Ti2Ta3Al2C3 in R-3m; DFT-r2SCAN; cell volume per atom: 13.5 Å³/atom
Rb₂NiCl₆ in Fm3̄m; DFT-PBE; cell volume per atom: 28.4 Å³/atom
Co₃F₈ in C2/m; r²SCAN+U; cell volume per atom: 12.2 Å³/atom
LiCuFeF6 in P2; r²SCAN+U; cell volume per atom: 10.7 Å³/atom
BaLa₃Fe₄O₁₂ in Cm; r²SCAN+U; cell volume per atom: 12.2 Å³/atom
Mn₄Ni₃Be₅ in P6̄m2; DFT-r2SCAN; cell volume per atom: 10.7 Å³/atom
NaOCN in R3m; DFT-PBE; cell volume per atom: 14.9 Å³/atom [experimental value: volume 13.93 Å³/atom (diffraction)]
Ag(IO₃)₂ in P2₁/c; r²SCAN+rVV10; cell volume per atom: 17.5 Å³/atom
Li3Ni2Nb3O12 in R3; DFT-r2SCAN; cell volume per atom: 10.1 Å³/atom
K2NiI6 in Fm-3m; r²SCAN+rVV10; cell volume per atom: 35.7 Å³/atom
LiBO2 in P21; r²SCANh; cell volume per atom: 9.3 Å³/atom [experimental value: LiBO2 (P21/c): volume 9.26 Å³/atom (diffraction)]
paraelectric BaAl₂O₄; DFT-PBE; cell volume per atom: 15.3 Å³/atom [experimental value: volume 14.88 Å³/atom (diffraction)]
Y₂MgF₈ in C2/m; DFT-r2SCAN; cell volume per atom: 12.9 Å³/atom
TlPd2Te3 in R-3m; DFT-r2SCAN; cell volume per atom: 28.7 Å³/atom
Ti4NiBi2 in I4/mcm; DFT-r2SCAN; cell volume per atom: 19.4 Å³/atom
Ba₄CoO₅ in P4/nmm; r²SCAN+U; cell volume per atom: 18.9 Å³/atom